Computed values

CdSr2I6 in P-31m, #162, at a pressure of 1.5 GPa by r2SCAN+D3(BJ) => theoretical band gap 2.71 eV
Ag3C3N3TeS2 in Cm, #8 by PET-MAD-S 1.6 (machine-learned potential) => transverse speed of sound in a polycrystal 1.168 km/s, elastic Debye temperature 134.9 K
YFI2 in P6_3/mmc, #194, under biaxial strain of -3% in the (11-20) plane by DD-RSH-CAM => theoretical smallest direct gap 4.228 eV
Al2Se5 in I4/m, #87, uniaxial strain ∥ [100]: -1% by HSE06 hybrid DFT => theoretical band gap 2.34 eV
MgZn4SSe4 in I-4m2 by r2SCAN meta-GGA => theoretical smallest direct gap 2.218 eV
Au2Cu2Mo in P-3m1, #164 by GGA-PBEsol => lowest optical phonon at the zone centre (negative if imaginary) 30.34 cm⁻¹
TeS2 in P-3m1, #164, under biaxial strain of -3% in the (0001) plane by TPSSh => theoretical band gap 0.98 eV
SiC in C2/m, #12, uniaxial strain ∥ [100]: -1.2% by HSE06 hybrid DFT => theoretical band gap 0.94 eV; vs measured: unstrained SiC (6-layer polytype, P63mc): band gap = 3.02 eV (an indirect gap, less the exciton's binding energy, at 4.2 K, by photoluminescence)
Zr4C3P in Pm-3m, #221 by GGA-PBEsol => longitudinal speed of sound in a polycrystal 7.856 km/s, transverse speed of sound in a polycrystal 4.716 km/s, elastic Debye temperature 642.7 K
zincblende BeSe in F-43m, #216, under biaxial strain of +2.4% in the (111) plane by r2SCAN meta-GGA => energy relative to the unstrained cell 11.21 meV/atom, mean in-plane stress, positive in tension 4.221 GPa
CsZn2BO3Cl2 in R32 by r2SCAN meta-GGA => electron effective mass 0.49 electron masses
CdPbS2 in C2/m, #12 by DFT-LDA (remark: doubtful: it includes the strain energy of another functional's geometry) => formation energy -0.59 eV per atom
GaAgGeSe4 in I-4, #82, fixed AgGaSiSe4 cell by GGA-PBEsol (remark: doubtful) => static dielectric constant 12.6
hexagonal perovskite NiBaO3, (0001) biaxial strain, ε∥ = +3%, ε⊥ = 0 by r2SCAN meta-GGA => mean electronic relative permittivity 5.359, long-wavelength refractive index (mean over directions) 2.315
SnGe7C4 in P3m1, #156, uniaxial strain ∥ [11-20]: +0.5% by r2SCAN meta-GGA => volume 16.0 Å³ per atom
Ge3Si11 in I-4m2 by HSE06 hybrid DFT (remark: doubtful) => electron effective mass 0.27 electron masses
MoCoN2 in P6_3/mmc, #194, fixed CdMoN2 cell by r2SCAN meta-GGA => lowest optical phonon at the zone centre (negative if imaginary) -59.83 cm⁻¹
Pt3Rh in P4/mmm, #123 by SCAN+rVV10 => volume 14.4 Å³ per atom
Se4O9 in R-3, #148 by DFT-LDA => electron effective mass 1.71 electron masses
ZrNa2F6 in P-31m, #162 by GGA-PBEsol => elastic constant C44 33.45 GPa, Poisson's ratio (Hill average) 0.274, longitudinal speed of sound in a polycrystal 4.700 km/s, transverse speed of sound in a polycrystal 2.622 km/s, elastic Debye temperature 360.1 K
Ag2PtPd3S6 in P-3m1, #164, at a pressure of 4 GPa by HSE06 hybrid DFT => theoretical band gap 1.23 eV
AuAsS in Cm, #8 by optB88-vdW => volume 21.4 Å³ per atom
In2RuLi in Fm-3m, #225 by GGA-PBEsol => volume 16.6 Å³ per atom; vs measured: volume = 16.69 Å³/atom (diffraction)
Hg2Cd2SeTe3 in P3m1, #156 by HSE06 hybrid DFT => volume 33.9 Å³ per atom